Simulation summary

| Crystal | Space group | Case | Theory | Remark | Result | measured |
|---|---|---|---|---|---|---|
| monoclinic MgZn2O3 | Cm | biaxial ε∥ = +1.5%, (001) plane | PET-OMAD-S (machine-learned potential) | - | volume per atom 12.0 Å³ per atom | - |
| rhombohedral CrTiSiN | R3m | biaxial ε∥ = +2%, (0001) plane | DFT-PBEsol | - | cell parameter a 2.959 Å; cell parameter along the c axis 18.38 Å; theoretical density 5.073 g/cc; mean nearest-neighbor separation 2.134 Å; minimum first-shell coordination distance d_min of Cr 1.948 Å; maximum first-shell Cr–neighbour separation r_max 1.948 Å | - |
| cotunnite (PbCl2) | Pnma | +1.6% uniaxial strain along [100] | DFT (r2SCAN) | - | volume per atom 26.9 Å³ per atom | unstrained PbCl2 (Pnma): volume = 25.91 Å³/atom (diffraction) |
| orthorhombic ordered Hf0.2Zr0.8N | Immm | - | DFT (LDA) | doubtful: it includes the strain energy of another functional's geometry | E_form -2.20 eV atom⁻¹ | - |
| Ta2O5 | Pmm2 | -1% biaxial strain in the (001) plane | DFT-PBE | - | directional harmonic mean hole mass ⟨1/mh*⟩⁻¹ 1.906 m0; energy relative to the unstrained structure 3.065 meV/atom; average in-plane stress (tensile positive) -3.593 GPa | - |
| monoclinic MnFe2Ni3 | C2/m | biaxial ε∥ = -0.5%, (100) plane | DFT-PBEsol | - | density of electronic states g(E) within roughly 0.4 eV on either side of the Fermi level 1.070 states/eV per atom; spin polarization near EF 10.36 %; maximum site-projected spin moment 2.515 μB; energy relative to the unstrained structure 0.517 meV/atom; average in-plane stress (tensile positive) -1.580 GPa | - |
| tetragonal Pb2SnZrO6 | P4/mmm | - | MACE-MPA-0 (machine-learned potential) | without LO-TO splitting | highest optical phonon frequency at Γ 710 cm⁻¹ | - |
| ScSbTe3 | C2/m | - | DFT (LDA) | doubtful: the gap is so narrow that the bands may be crossed or inverted | computed bandgap 0.08 eV | - |
| tetragonal TiNbC2 | P4/mmm | pressurized to 4.5 GPa | MACE-MPA-0 (machine-learned potential) | - | lowest optical phonon frequency at Γ (imaginary shown as negative) 217.9 cm⁻¹ | - |
| ReO3-type iron(III) fluoride | Pm-3m | biaxial ε∥ = +1.6%, (001) plane | DFT (LDA) | - | net magnetic moment μ 1.23 Bohr magnetons per atom | - |
| rhombohedral K2Li2AsBr | R3m | - | DFT-PBEsol | - | volume per atom 32.6 Å³ per atom | - |
| monoclinic ZrPtS4 | C2/m | +1.6% uniaxial deformation along [001] | rVV10 | - | volume per atom 21.6 Å³ per atom | - |
| trigonal Si3C | P3m1 | pressurized to 4.5 GPa | DFT-PBE | - | computed bandgap 0.00 eV | - |
| trigonal WSTe | P3m1 | - | rVV10 | - | volume per atom 22.3 Å³ per atom | - |
| trigonal AuCuSn2 | P3m1 | +2% uniaxial deformation along [0001] | DFT (LDA) | doubtful | energy relative to the unstrained structure 3.746 meV/atom | - |
| B33 ZrNi | Cmcm | -1.6% biaxial strain in the (001) plane | PET-OMAD-S (machine-learned potential) | - | energy relative to the unstrained structure 3.446 meV/atom; average in-plane stress (tensile positive) -2.127 GPa | - |
| rhombohedral LaAlH6 | R-3m | (0001) plane strained biaxially by +1%, remaining dimensions unchanged | DFT-PBEsol | - | mean nearest-neighbor separation 1.825 Å; minimum first-shell coordination distance d_min of La 2.413 Å; maximum first-shell La–neighbour separation r_max 2.417 Å | - |
| trigonal Sn2Ge5C | P3m1 | - | GFN1-xTB (tight binding) | without LO-TO splitting | highest optical phonon frequency at Γ 617 cm⁻¹ | - |
| tetragonal Hf2PtNiGe2 | P-4m2 | - | DFT (r2SCAN) | - | computed direct gap Eg,dir 0.749 eV | - |
| TiNbSi4 | F222 | +1.5% biaxial strain in the (100) plane, other dimensions held | revPBE | - | density of electronic states g(E) within roughly 0.2 eV on either side of the Fermi level 0.276 states/eV per atom | - |
| rhombohedral Mg2CdZn3O6 | R3 | -1.2% uniaxial deformation along [0001] | TPSS | - | computed direct gap Eg,dir 1.346 eV | - |
| tetragonal manganese distannide | I4/mcm | biaxial ε∥ = -0.75%, (100) plane | DFT-PBEsol | - | cell parameter along the c axis 5.280 Å; theoretical density 8.750 g/cc; mean nearest-neighbor separation 2.716 Å; minimum first-shell coordination distance d_min of Sn 2.755 Å; maximum first-shell Sn–neighbour separation r_max 3.444 Å; strain along the (100) plane normal 0.353 % | unstrained MnSn2 (CuAl2 type, I4/mcm): a = 6.66, c = 5.44 Å (X-ray diffraction) |
| Zr3Se4Te2 | - | sheet, on the lattice of Pt3Se4Te2 | rev-vdW-DF2 | - | mean nearest-neighbor separation 2.747 Å; thickness excluding van der Waals radii 16.06 Å; average of the 6 shortest interatomic distances from the Zr site 2.774 Å | - |
| YHf2Ta | Pmm2 | -1.6% biaxial strain in the (001) plane | DFT-PBE | - | cell parameter a 3.115 Å; unit cell dimension b 4.974 Å; cell parameter along the c axis 5.855 Å; theoretical density 11.47 g/cc; mean nearest-neighbor separation 3.034 Å; minimum first-shell coordination distance d_min of Y 3.115 Å | - |